Computed values

- HfN<sub>4</sub>NbV<sub>2</sub> (P-6m2): DFT-PBEsol (remark: doubtful) density 9.236 g/cm3
- rocksalt CsI: DFT-r2SCAN harmonic mean of the directional hole effective masses 1.267 m_0
- I<sub>3</sub>La (P6<sub>3</sub>/m): DFT-PBEsol Voigt–Reuss–Hill shear modulus 13.01 GPa, Young's modulus E in the Hill approximation 33.25 GPa, elastic tensor component C<sub>11</sub> 35.09 GPa, elastic tensor component C<sub>12</sub> 12.64 GPa, elastic tensor component C<sub>13</sub> 24.28 GPa
- PbS<sub>2</sub>Zn (P-4m2): DFT-PBEsol lowest Γ-point phonon frequency excluding acoustic modes (imaginary reported as negative) 53.74 1/cm
- TaAl (P4/mmm): DFT-PBEsol lattice constant a 2.805 angstrom, c-axis lattice parameter 4.160 angstrom, density 10.55 g/cm3, mean NN distance 2.805 angstrom
- B1 CTa, at 16 gigapascals: DFT-PBEsol lattice constant a 4.378 angstrom, density 15.28 g/cm3, mean NN distance 2.189 angstrom, minimum distance from C to its nearest neighbors 2.189 angstrom, longest C–X distance (X = first-shell neighbor) 2.189 angstrom, volume change -4.165 % [observed: CTa (cubic, Fm-3m) at ambient pressure: a = 4.454 Å; CTa (rock salt, Fm-3m) at ambient pressure: density 14.8 g/cm³]
- B11 ZrAg (P4/nmm), at 3 GPa: DFT-PBEsol calculated band-gap energy 0.0 eV
- Mg3ZnO4 (P4/mmm), -1.6% biaxial strain in the (001) plane: DFT-PBEsol transverse sound velocity v<sub>t</sub> of the polycrystalline aggregate 5.053 km/s, Debye temperature derived from elastic moduli 793.4 K
- chalcopyrite CuGaTe<sub>2</sub> (I-42d): DFT-PBEsol (remark: without LO-TO splitting) top zone-centre optical mode 205 1/cm
- B19 MoIr (Pmma): DFT-PBEsol volume per atom 15 Å³ per atom [observed: volume 14.64 Å³/atom (diffraction)]
- rutile GeO2 (P42/mnm), +4.5% biaxial strain in the (100) plane: PBE0@PBE calculated band-gap energy 3.2 eV [observed: unstrained GeO2 (rutile, P42/mnm): band gap 4.68 eV]
- Rh<sub>2</sub>Y (Fd-3m): PET-MAD-S 1.6 (machine-learned potential) volume per atom 18 Å³ per atom [observed: volume 17.29 Å³/atom (diffraction)]